CoZnO₂ (P3m1) / DFT (PBE) (remark: not the ground state) / cell parameter a: 3.253 angstrom / lattice parameter c: 5.310 angstrom / D_calc: 5.333 g/cm3 / average nearest-neighbor distance: 1.987 angstrom / minimum Co–neighbor distance d_min: 1.984 angstrom
HfW₃Si₃Ge (Pm) / MACE-MPA-0 (machine-learned potential) / arithmetic mean of the Voigt and Reuss shear moduli: 67.23 GPa / Hill Young's modulus E_H: 181.3 GPa / isotropic Poisson ratio (VRH): 0.348 / longitudinal sound velocity v_l (polycrystalline): 4.885 km/s / transverse sound velocity v_t of the polycrystalline aggregate: 2.358 km/s / elastic-constant Debye temperature T_D: 318.4 K
B₅AlN₆ (P3m1) / PET-OMAD-S (machine-learned potential) / cell volume per atom: 6.6 Å3/atom
rock salt GaAs (Fm-3m) / DFT (PBEsol) / bulk modulus B: 83 GPa [experiment: GaAs (F-43m): bulk modulus = 76.9 GPa]
zinc blende BP, (001) in-plane biaxial strain of +2.25% / r²SCAN+D3(BJ)-ATM (remark: without LO-TO splitting) / highest Γ-point phonon frequency: 799 cm⁻¹ [experiment: unstrained BP (zinc blende, F-43m): highest zone-centre phonon = 794 cm⁻¹ (300 K, Raman scattering)]
Pb₂TiSnO₆ (I4mm), (001) in-plane biaxial strain of -1.5% / DFT (PBEsol) / out-of-plane strain ε_⊥ for the (001) orientation: 2.152 %
VTaSi₂ (Pmmm) / r2SCAN meta-GGA / electronic DOS in a window of about ±0.2 eV centered on the Fermi energy: 0.541 states/eV per atom
TiMo (Cmmm), (001) in-plane biaxial strain of +0.5% / DFT (PBE) / cell parameter a: 3.194 angstrom / unit cell dimension b: 4.690 angstrom / lattice parameter c: 4.278 angstrom / D_calc: 7.453 g/cm3 / average nearest-neighbor distance: 2.669 angstrom / minimum first-shell coordination distance d_min of Ti: 2.669 angstrom
SnGeO₄ (Pnc2), (001) in-plane biaxial strain of +1.5% / revTPSS / calculated band gap: 1.28 eV
Bi2Mn2O3Se2 (I4/mmm), +3% uniaxial strain along [100] / DFT (PBE) (remark: not the ground state) / calculated band gap: 0.00 eV
Sr₂ZnTeO₆ (C2/m) / DFT (PBEsol) / E_form: -2.12 eV atom⁻¹
Pb₂SSe (R-3m) / DFT (PBEsol) / cell volume per atom: 26.9 Å3/atom
SnGe₃Se₄ (Pm), uniaxially strained by +0.75% along [010] / HSE06@PBE / calculated minimum direct band gap: 1.265 eV
In4PAs3 (Amm2) / r2SCAN meta-GGA / transverse sound velocity v_t of the polycrystalline aggregate: 2.376 km/s / elastic-constant Debye temperature T_D: 260.4 K
m-HfO₂, (100) in-plane biaxial strain of -0.5% / DFT (PBE) / average electron effective mass: 1.48 m0
CdS (Cmcm), using the MnS cell parameters / r2SCAN meta-GGA / arithmetic mean of the Voigt and Reuss shear moduli: 11.49 GPa / Hill Young's modulus E_H: 32.62 GPa / isotropic Poisson ratio (VRH): 0.420 / longitudinal sound velocity v_l (polycrystalline): 3.847 km/s / transverse sound velocity v_t of the polycrystalline aggregate: 1.432 km/s / elastic-constant Debye temperature T_D: 174.3 K [experiment: unstrained CdS (P63mc): Young's modulus = 45 GPa, Poisson's ratio = 0.38; unstrained CdS (hexagonal, P63mc): shear modulus = 15 GPa (293 K, polycrystal average from single-crystal data); unstrained CdS (hexagonal, point group 6mm, P63mc): longitudinal speed of sound = 4500 m/s (single crystal, extensional mode); unstrained CdS (wurtzite, P63mc): transverse speed of sound = 1.84 km/s, Debye temperature = 215 K (calorimetric, low-temperature limit)]